Compound, Space group, Case, Method, Remark, Result, experiment
orthorhombic InNi5(100) slab, "Cmmm, no. 65", 7.3-Å-thick slab, AM05, doubtful: it includes the strain energy of another functional's geometry, surface energy 2.30 J/m², -
monoclinic CrTe2I, "C2/m, no. 12", "nanosheet, 1 layer thick", MACE-MPA-0+D3(BJ) (machine-learned potential), -, formation energy -0.25 eV per atom, -
monoclinic ordered Ba0.5Sr0.25Ca0.25Te, "P2/m, no. 10", -, optPBE-vdW, doubtful: it includes the strain energy of another functional's geometry, formation energy -1.82 eV per atom, -
trigonal Cd3STe2(11-20) slab, "P3m1, no. 156", 4.4-Å-thick slab, HISS, -, calculated band gap 3.17 eV, -
monoclinic VTeI, "P21/m, no. 11", -, PET-OMat-S+D3(BJ) (machine-learned potential), -, shear modulus (Hill average) 21.83 GPa; Young's modulus (Hill average) 53.85 GPa; Poisson's ratio (Hill average) 0.233, -
tetragonal MnTi2Zr(110) slab, "P4/mmm, no. 123", 4.2-Å-thick slab, PBEsol, -, surface energy 1.90 J/m², -
tetragonal Zn2GeTe4, "I-42m, no. 121", -, PBEsol, -, elastic Debye temperature 191.7 K, -
monoclinic ordered Hf0.75Ti1.25CoAu, "Cm, no. 8", -, PBEsol, -, volume 15.7 Å³ per atom, -
triclinic Ta2Se9, "P-1, no. 2", "neutral Se vacancy (VSe) (site 7 of 9), 44-atom supercell, Ta-rich conditions", rVV10, -, formation energy 0.18 eV, -
Fe2Al3Si, Fd-3m, "Sn substituting for Fe, 1 in 8", HSEsol, -, density of states within about 0.4 eV of the Fermi level 0.271 states/eV per atom, -
monoclinic Sn2SrRb2Se4, "C2/m, no. 12", -, HISS, doubtful, hole mass (harmonic mean over directions) 0.581 m_e, -
orthorhombic La3GeS2(001) slab, "Immm, no. 71", 18.8-Å-thick slab, rMS-RPBEl, -, density of states within about 0.2 eV of the Fermi level 0.355 states/eV per atom, -
UCoGa5, P4/mmm, "neutral Ga vacancy (12-fold site), 28-atom cell, from the pure elements", r2SCAN, doubtful: it includes the strain energy of another functional's geometry, formation energy 0.63 eV, -
monoclinic Bi2AgS3Cl(010) slab, "P21/m, no. 11", 7.9-Å-thick slab, PBEsol, -, calculated band gap 0.95 eV, -
Fe4PdPtB4, P4/m, -, rMS-RPBEl, -, volume 9.7 Å³ per atom, -
tetragonal Al2Nb3(100) slab, "P4/mbm, no. 127", 13.9-Å-thick slab, PBEsol, -, surface energy 2.63 J/m², -
monoclinic silicon disulfide, "P21/c, no. 14", -, LDA, -, calculated widest gap near the Fermi level 2.836 eV; calculated gap between filled and empty levels 2.836 eV, -
rhombohedral GaZn3YLa3, "R3m, no. 160", -, PET-OMat-S (machine-learned potential), -, bulk modulus 48 GPa, -
tetragonal SnAgBa(100) slab, "P4/nmm, no. 129", 7.3-Å-thick slab, SevenNet-l3i5 (machine-learned potential), -, surface energy 0.44 J/m², -
tetragonal ZnMg5O6(110) slab, "P-4m2, no. 115", 7.9-Å-thick slab, HSE06, -, calculated smallest direct gap 3.591 eV, -
Ruddlesden-Popper Fe2Sr3O7, -, "N at the O position (NO) (site 1 of 3), site fraction 1/28", r2SCAN, -, lattice constant a 3.833 Å; lattice constant c 20.01 Å; mean distance from the doped site to its 2 nearest neighbours 1.858 Å; change in volume per atom -0.371 %, -
monoclinic Sn4Ge2S3Te3, "Pm, no. 6", "As at the Te position (AsTe) (next to 6 Sn), site fraction 1/6", PBEsol, -, substitution energy 0.31 eV, -
monoclinic W6V7Nb, "Pm, no. 6", -, r2SCAN, -, density of states within about 0.4 eV of the Fermi level 0.944 states/eV per atom, -
orthorhombic tin monoxide, "Pmn21, no. 31", -, rev-vdW-DF2, -, bulk modulus 19 GPa, "SnO (P4/nmm): bulk modulus 35 GPa (powder, energy-dispersive X-ray diffraction under pressure)"